First-principles data

braunite (Mn$_{7}$SiO$_{12}$) / optB88-vdW (remark: in its own antiferromagnetic order) / net magnetic moment μ: 0.00 Bohr magnetons per atom
L21 MnFe$_{2}$Si / LDA (remark: in its own antiferromagnetic order) / net magnetic moment μ: 0.00 Bohr magnetons per atom [experimental value: saturation moment per atom = 0.625 μB (isothermal magnetization at 100 K)]
alpha-Fe2O3 (R-3c) / optB88-vdW (remark: in its own antiferromagnetic order) / net magnetic moment μ: 0.00 Bohr magnetons per atom [experimental value: saturation moment per atom = 0.002 μB (α (hematite), in a saturating field, along perpendicular to [111], weak ferromagnetic moment of canted antiferromagnet)]
columbite Nb$_{2}$MnO$_{6}$ / HSEsol (remark: in its own antiferromagnetic order) / net magnetic moment μ: 0.00 Bohr magnetons per atom
CuF (F-43m) / LAK / net magnetic moment μ: 0.03 Bohr magnetons per atom
marcasite-type FeSe$_{2}$ / PBE0 / net magnetic moment μ: 0.00 Bohr magnetons per atom
orthorhombic Ga$_{2}$CoO$_{4}$ (Imma) / vdW-DF3-opt2 (remark: in its own antiferromagnetic order) / net magnetic moment μ: 0.00 Bohr magnetons per atom
cubic NiS$_{2}$ / BLYP (remark: in its own antiferromagnetic order) / net magnetic moment μ: 0.00 Bohr magnetons per atom
green phase CuGd$_{2}$BaO$_{5}$ / r²SCAN+rVV10 (remark: in its own antiferromagnetic order) / net magnetic moment μ: 0.00 Bohr magnetons per atom
monoclinic CrCl$_{3}$ / PBE0 / net magnetic moment μ: 0.75 Bohr magnetons per atom [experimental value: CrCl3 (rhombohedral low-temperature phase, R-3): saturation moment per atom = 0.75 μB (in a saturating field, 2 K, magnetization)]
cubic SnMnPd$_{2}$ (Fm-3m) / r²SCAN+rVV10 / net magnetic moment μ: 1.09 Bohr magnetons per atom [experimental value: saturation moment per atom = 1.06 μB (L21, spontaneous magnetisation at 4.2 or 5 K)]
C1b SnPtMn / LAK / net magnetic moment μ: 1.31 Bohr magnetons per atom [experimental value: saturation moment per atom = 1.17 μB (ground state)]
hexagonal Mn$_{3}$Ge / PBE0 / net magnetic moment μ: 1.07 Bohr magnetons per atom [experimental value: Mn3Ge (D0_22, I4/mmm): saturation moment per atom = 0.23 μB (298 K, composition Mn3.4Ge)]
orthorhombic ZnGd$_{2}$BaO$_{5}$ (Pnma) / PBE0 (remark: in its own antiferromagnetic order) / net magnetic moment μ: 0.00 Bohr magnetons per atom
crednerite MnCuO$_{2}$ / r²SCAN+D3 (remark: in its own antiferromagnetic order) / net magnetic moment μ: 0.00 Bohr magnetons per atom
cubic V$_{2}$MnO$_{4}$ (Fd-3m) / MS2 / net magnetic moment μ: 0.43 Bohr magnetons per atom [experimental value: saturation moment per atom = 0.293 μB (spinel, 4 K)]